Calculated properties

Compound	Space group	System	Functional	Result	observed
CdI2-type iron dibromide	-	spins up-up-down	hybrid DFT (HSE06)	largest local spin magnetic moment μ_spin 3.684 Bohr magnetons	FeBr2 (CdI2-type, P-3m1): ordered moment 4.4 μB (for Fe)
Ga5N3Sb2	R3m	-	PET-OMAD-S (machine-learned potential)	enthalpy of formation -0.23 eV per atom	-